YWN3 (space group Pmc2_1), neutral native N interstitial, 30-atom simulation cell by DFT (r2SCAN) -> greatest distance moved by any host atom 0.571 Å
Pt3Ni (space group R-3m) by hybrid DFT (HSE06) -> density of states within about 0.2 eV of the Fermi energy 0.461 states/eV per atom, DOS spin polarization near EF -0.13 %, maximum site-projected spin moment 1.340 Bohr magnetons
ZrTeS4 (space group P2/m), sheet, 1 ML by HSE06+D3 -> average nearest-neighbor distance ⟨dNN⟩ 2.579 Å, thickness d from the bottommost to the topmost atom 2.925 Å, length of lattice vector a 3.709 Å, b-axis length 6.531 Å
YLuS3 (110) surface (space group Cmcm), 14.3 Å thick film by hybrid DFT (HSE06) -> EA 4.23 eV
Ir3Co (space group Pmmm) by PBEsol+DMFT -> largest screened d-shell local moment in the paramagnetic phase 0.500 Bohr magnetons, maximum equal-time d-shell moment 1.570 Bohr magnetons
LaNbO4 (space group I41/a) by hybrid DFT (HSE06) -> volume 14.1 Å^3/atom; vs experiment: LaNbO4 (C2/c): volume 13.85 Å³/atom (diffraction)
AgBi2S3F (space group P2_1/m) by DFT (r2SCAN) -> calculated maximum bandgap in the neighbourhood of the Fermi energy 0.986 eV, calculated electronic gap between occupied and empty levels 0.986 eV
In3Al3SeSTe4 (space group Cm) by HSEsol -> calculated band-gap energy 1.89 eV
Ga3PAs2 (010) surface (space group Cmc2_1), 10.2 Å thick film by HSE12 -> VBM depth below vacuum 5.47 eV
ScTi3 (001) surface (space group Pmmn), 5.2 Å thick film by GAM -> calculated band-gap energy 0.00 eV
V3PtN (space group C2/m) by DFT (PBEsol) -> wavenumber of the lowest-lying optical phonon at the Brillouin zone centre (negative if imaginary) 102.3 1/cm
Au2In2SnBi (space group R3m), neutral Sn on the Bi site, 24-atom simulation cell by TASK -> density of states within about 0.4 eV of the Fermi energy 0.335 states/eV per atom
Hf6O (space group C2/m), N substituting for O, 1 in 4 by DFT (PBEsol) -> energy of substitution 1.72 eV
WRu2Ni2 (space group Fmm2) by MS2 -> density of states within about 0.4 eV of the Fermi energy 1.169 states/eV per atom
thallium gallium disulfide (TlGaS2) (space group I222) by MACE-MPA-0 (machine-learned potential) -> volume 24.7 Å^3/atom
ruthenium(III) iodide (RuI3) (space group P6_3/mcm), Co-on-Ru substitution, 1/6 substitution by DFT (r2SCAN) (remark: doubtful: it includes the strain energy of another functional's geometry) -> energy of substitution -0.31 eV